Calculated properties

At the DFT-PBEsol level, ZnSiN2 [P3m1, No. 156] (under biaxial strain of +1% in the (10-10) plane) shows a Poisson's ratio from the Hill-averaged bulk and shear moduli of 0.267, a polycrystalline longitudinal sound velocity of 7.899 km/s, a v_t (polycrystal) of 4.451 km/s and a Debye temperature derived from elastic moduli of 671.9 K.
According to DFT (LDA), HT-LiCoO2 (external pressure of 15 GPa) has a CBM effective mass of 1.63 m_0.
According to DFT-PBEsol, NaInO2 [P6_3/mmc, No. 194] (in the unit cell of CuInO2) has a computed E_g of 1.04 eV. In experiments on unstrained NaInO2 (rhombohedral delafossite, R-3m), the band gap is 3.9 eV (powder, diffuse reflectance spectroscopy).
According to DFT-PBEsol, HfTaVC2 [R3m] has a room-temperature resistivity of 51.0 μΩ cm.
At the DFT (LDA) level, Heusler LiPd2Ge shows an average DOS within approximately ±0.2 eV of the Fermi level of 0.435 states/eV per atom and a Fermi-surface average of v_F of 7.284 10⁵ m/s.
At the DFT-PBE level, rock-salt SrS [Fm-3m, No. 225] (+4.5% shear deformation between [001] and [110]) (remark: doubtful) shows a CBM effective mass of 0.40 m_0.
According to PET-OMAD-S+D3(BJ) (machine-learned potential), rock-salt CaS [Fm-3m] (-0.75% biaxial strain in the (001) plane) has an E(ε) − E(0) of 1.300 meV per atom and an avg. in-plane stress (+ = tension) of -1.329 GPa.
According to PBE0, 3C-SiC [F-43m, No. 216] (+3.6% shear deformation between [001] and [110]) has a computed E_g of 2.77 eV. Measurements on unstrained SiC (cubic, F-43m) find a band gap of 2.39 eV (300 K).
At the DFT-r2SCAN level, WRuGe2 [Fm-3m, No. 225] shows a single-crystal elastic constant C44 of 17.84 GPa, a polarization-averaged intraband plasma energy of 6.165 eV, a direction-averaged ρλ of 6.367 10⁻¹⁶ Ω m², a Poisson's ratio from the Hill-averaged bulk and shear moduli of 0.427, a polycrystalline longitudinal sound velocity of 4.629 km/s and a v_t (polycrystal) of 1.647 km/s.
At the DFT-PBEsol level, Li2AgAl [F-43m, No. 216] (remark: without LO-TO splitting) shows a highest phonon wavenumber at q = 0 (without LO–TO splitting) of 407 1/cm.
According to PET-OMat-S (machine-learned potential), TiZrVC2 [R3m, No. 160] has a single-crystal elastic constant C44 of 32.40 GPa, a Poisson's ratio from the Hill-averaged bulk and shear moduli of 0.322, a polycrystalline longitudinal sound velocity of 6.721 km/s, a v_t (polycrystal) of 3.447 km/s and a Debye temperature derived from elastic moduli of 493.9 K.
According to DFT (LDA), LiSbTe2 [R-3m, No. 166] (remark: without LO-TO splitting) has a highest phonon wavenumber at q = 0 (without LO–TO splitting) of 223 1/cm.
According to DFT-PBEsol, tetragonal BaMoO4 (external pressure of 3 GPa) has a volume change of -4.215 %.
According to DFT-PBEsol, ScAl2N3 [P-3m1] has a density ρ of 4.208 g/cm³, a nearest-neighbor distance averaged over all atoms of 2.079 Å, a lattice parameter a of 2.976 Å, a lattice constant c of 7.252 Å and a mean bond length between the Sc site and its 6 nearest neighbours of 2.173 Å.
According to DFT-PBEsol, α-NiS has a heat of formation of -0.39 eV per atom. Experiment gives NiS (P63/mmc) a formation enthalpy of -92.8 kJ/mol (NiAs type, 298 K).
At the DFT-PBEsol level, Ti2Mo [P-3m1, No. 164] shows a room-temperature resistivity of 40.1 μΩ cm.